TPSS gives a sheet of BiSbSTe2 (-1% biaxial strain in its plane) an IP of 5.17 eV.

PBEsol predicts that BiTaS4 (P-6m2) has a N(E) within ~0.2 eV of EF of 0.735 states/eV per atom.

PET-OMAD-S (machine-learned potential) gives WMoSi2C4 (P3m1) (-1% (0001) biaxial strain) an E(ε) − E(0) of 2.833 meV atom⁻¹ and a direction-averaged in-plane stress σip (positive for tension) of -3.943 GPa.

PBEsol gives Na2VMoO4 (C2/m) (+1.5% (010) biaxial strain) (remark: doubtful) a magnetization M of 0.10 μ_B/atom.

PBE predicts that MoP (P-6m2) (-0.8% biaxial strain in the (0001) plane) has an average volume per atom of 14.4 Å³ per atom. In experiments on unstrained MoP (P-6m2), the volume is 14.35 Å³/atom (diffraction).

PBE+D4 gives KHgBr3 (R-3c) (remark: doubtful: the gap is so narrow that the bands may be inverted) a harmonic average of the effective mass of holes over crystal directions of 0.654 m_e.

SevenNet-l3i5+D3(BJ) (machine-learned potential) gives CdSnO3 (Pnma) a structural energy difference relative to the R32 form of -33.14 meV atom⁻¹.

LDA predicts that 8H-carborundum (P63mc) has an average volume per atom of 10.1 Å³ per atom. In experiments on it, the volume is 10.34 Å³/atom (8-layer polytype, diffraction).